DFT results

body-centered cubic Ta (+2.4% [110] uniaxial strain) was studied in SevenNet-l3i5 (machine-learned potential), where its energy difference ΔE with respect to the unstrained lattice equals 1.539 meV per atom and its uniaxial stress σ (positive in tension) equals 1.062 GPa.

crednerite (CuMnO₂) was studied in PW91 (remark: not the ground state), where its net magnetization equals 1.00 μ_B/atom.

Within PET-OMAD-S (machine-learned potential), Pb₄SSe₃ (Pmmm) is found to have an atomic volume of 27.8 Å3/atom.

Within PET-OMAD-S (machine-learned potential), Ag₂Cd (I4/mmm) (under biaxial strain of -1.5% in the (001) plane) (remark: without LO-TO splitting) is found to have a highest Γ-point phonon frequency of 138 cm⁻¹.

Ga₅PAs₃Sb (Cm) was studied in PBEsol, where its atomic volume equals 23.2 Å3/atom.

TiTaSi4 (C2/m) (+1% biaxial strain in the (001) plane) was studied in MACE-MPA-0 (machine-learned potential), where its energy difference ΔE with respect to the unstrained lattice equals 2.308 meV per atom and its direction-averaged in-plane stress σip (positive for tension) equals 2.521 GPa.

HgZnSe2 (P3m1) was studied in PBEsol, where its atomic volume equals 25.5 Å3/atom.

Within SevenNet-l3i5 (machine-learned potential), TaVSe2 (R-3m) (remark: doubtful: it relaxed to a cell whose proportions differ from the given one's by over 8%) is found to have a second-order elastic constant C44 of 48.64 GPa, a Poisson's ratio (Hill) of 0.275, a longitudinal sound velocity vl (polycrystalline) of 4.017 km/s, a transverse sound velocity vt of the polycrystalline aggregate of 2.239 km/s and an elastic Debye temperature θD of 290.5 K.

Within SevenNet-0 (machine-learned potential), LuTaO4 (Cmmm) is found to have an atomic volume of 13.0 Å3/atom. Measurements on LuTaO4 (P2/c) find a volume of 11.92 Å³/atom (diffraction).

Within PBE, CaMnF₂I₂ (R3̄m) (remark: doubtful) is found to have an effective mass of electrons of 2.73 m_0.

Within PBE, MgZn₃O₄ (I4̄2m) (under biaxial strain of +0.75% in the (001) plane) is found to have a lowest zone-centre optic mode frequency (negative when imaginary) of 137.0 cm⁻¹.

GeSi₃O₈ (Cmmm) (ε = -2.25% along [010], all other strain components zero) was studied in PBE (remark: doubtful), where its energy difference ΔE with respect to the unstrained lattice equals 7.817 meV per atom.